First-principles data

1. (11-20)-oriented trigonal PdAuSn2 surface [P-3m1], 4.2 Å thick film: DFT-PBEsol electron work function 4.4 eV
2. Al2NP [R-3m], neutral Al-on-P antisite, 28-atom cell, from the pure elements: MACE-MPA-0 (machine-learned potential) ΔE_f 1.3 eV
3. orthorhombic Ti2Ta2NbVC6 [Amm2], neutral carbon vacancy (site 5 of 6), vs. pure elements, 24 atoms/cell: DFT-PBEsol (remark: doubtful: it relaxed to a cell whose proportions differ from the given one's by over 8%) ΔE_f 0.5 eV
4. (100)-oriented orthorhombic ZrTiSi2 surface [Pmn21], 3.7 Å thick film: DFT (LDA) mean density of states in a window of roughly ±0.2 eV centred on E_F 0.772 states/eV per atom
5. monoclinic NaMgBO3 [C2/c], neutral boron vacancy, vs. pure elements, 36 atoms/cell: DFT-r2SCAN ΔE_f 10.6 eV
6. tetragonal MnFeCo [I4mm]: DFT-PBEsol (remark: without LO-TO splitting) highest Γ-point phonon frequency 294 cm-1
7. (100)-oriented tetragonal BaMnGe surface [P4/nmm], 7.9 Å thick film: DFT (LDA) (remark: doubtful: this method may have relaxed the cell to another structure than the given one) mean nearest-neighbour distance 2.629 Å, extent of the slab's atomic coordinates along the surface normal 6.277 Å, minimum interatomic distance 2.317 Å
8. monoclinic Ta2Nb4O15 [Cm]: MACE-MPA-0 (machine-learned potential) shear modulus (VRH average) 30.84 GPa, aggregate Young's modulus Y (VRH) 83.76 GPa, largest normal-mode wavenumber at the simulation cell's Brillouin-zone center 871.6 cm-1, E_mix (ref. Ta2O5 and Nb2O5, both Cm) -6.237 meV per atom, ν (Hill average) 0.358, polycrystalline P-wave velocity 4.930 km/s
9. rhombohedral PbSiGe3C5 [R3m]: PET-OMat-S (machine-learned potential) formation enthalpy 0.6 eV per atom
10. (001)-oriented cubic MnS surface [Fm-3m], 9.9 Å thick film: LDA (VWN) (remark: not the ground state) total magnetic moment per atom 2.1 Bohr magnetons per atom
11. (100)-oriented tetragonal InAlP2 surface [P-4m2], 18.0 Å thick film: HSE06@PBE EA 4.0 eV
12. Sn2Si2S4TeSe3, sheet: DFT-PBE formation enthalpy -0.3 eV per atom
13. rhombohedral CuCrS2 [R3m], neutral interstitial sulfur, 28-atom simulation cell: r2SCAN+rVV10 calculated largest energy gap near the Fermi level 0.588 eV, calculated electronic gap between occupied and empty levels 0.588 eV; vs measured: CuCrS2 (R3m): band gap = 0.83 eV (nanostructure, UV-vis-NIR absorption)
14. rhombohedral ScInO3 [R32], neutral interstitial indium, vs. pure elements, 40 atoms/cell: PET-OMat-S (machine-learned potential) ΔE_f 5.6 eV
15. monoclinic In4Te2SeS [Pm], 2D form, 2 layers thick: DFT (LDA) hole eff. mass (directional harmonic avg.) 1.524 m_0
16. HfFe6Ge6 [P6/mmm], (10-11) surface, 7.5 Å film: DFT-PBEsol (remark: not the ground state) total magnetic moment per atom 0.8 Bohr magnetons per atom
17. tetragonal SrRh2Ge2 [I4/mmm]: PET-OMat-S (machine-learned potential) formation enthalpy -0.8 eV per atom
18. (100)-oriented orthorhombic SiO2 surface [Pna21], 5.1 Å thick film: HSE06@PBE calculated energy gap 7.5 eV; vs measured: SiO2 (P3221): optical gap = 8.5 eV (the onset of absorption, not the exciton's peak, at 80 K, by optical absorption, on a single crystal)
19. orthorhombic NiZnSn8 [C222]: PET-OMat-S (machine-learned potential) cell volume per atom 25 Å^3/atom
20. rhombohedral TaCo3 [R-3m]: DFT-PBEsol cell volume per atom 12 Å^3/atom; vs measured: volume = 12.21 Å³/atom (diffraction)
21. chalcopyrite MgSiAs2 [I-42d]: DFT-PBE (remark: doubtful: it includes the strain energy of another functional's geometry) formation enthalpy -0.3 eV per atom
22. monoclinic Ru3IrO8 [P2/m]: MACE-MPA-0 (machine-learned potential) bulk modulus B_0 238 GPa
23. (010)-oriented monoclinic Cu2GeS3 surface, 11.2 Å thick film: DFT-PBEsol calculated minimum direct band gap 0.455 eV; vs measured: bulk Cu2GeS3 (Cc): band gap = 1.59 eV (exciton photoluminescence)
24. orthorhombic AlGa2N3 [Fmm2], 2D form, 3 layers thick: DFT (LDA) IP 5.8 eV
25. orthorhombic Fe3Co [Immm]: DFT-r2SCAN mean density of states in a window of roughly ±0.2 eV centred on E_F 0.335 states/eV per atom, mean magnitude of the group velocity on the Fermi surface 5.486 10⁵ m/s, spin polarization near the Fermi level -29.40 %, maximum atom-resolved spin moment 2.757 μ_B
26. (001)-oriented tetragonal InGaBi2 surface [P-4m2], 14.2 Å thick film: PET-OMat-S (machine-learned potential) surface formation energy 0.2 J m-2
27. trigonal Ga2AlBi3 [P3m1]: DFT-PBEsol lattice constant a 4.488 Å, c 10.96 Å
28. Zr3TiSe8 [Pmm2]: r2SCAN+D3(BJ) calculated minimum direct band gap 0.857 eV
29. Si5C2Ge3 [C2], neutral Ge-on-Si antisite (site 2 of 3), 30-atom cell, from the pure elements: PW91 (remark: doubtful: it includes the strain energy of another functional's geometry) ΔE_f 0.1 eV
30. PdAu [R-3m], neutral Au vacancy, 32-atom cell: DFT-PBE average outward displacement of the defect's nearest neighbors -0.050 Å, maximum host-atom displacement 0.074 Å
31. monoclinic Sc3AlN4 [C2/m], neutral scandium vacancy (site 1 of 2), vs. pure elements, 32 atoms/cell: DFT-PBEsol ΔE_f 9.2 eV
32. (111)-oriented fluorite-type PtIn2 surface, 3.7 Å thick film: DFT-PBE surface formation energy 0.7 J m-2